Computed values

hybrid DFT (HSE06) predicts that tetragonal Zn2Pt2Ba (I4/mmm) has an atomic volume of 21.2 Å³ per atom.
Experimentally, Ir3V (Pm-3m) has a volume of 13.83 Å³/atom (diffraction). hybrid DFT (HSE06) gives hexagonal Ir3V (P6_3/mmc) an atomic volume of 13.6 Å³ per atom.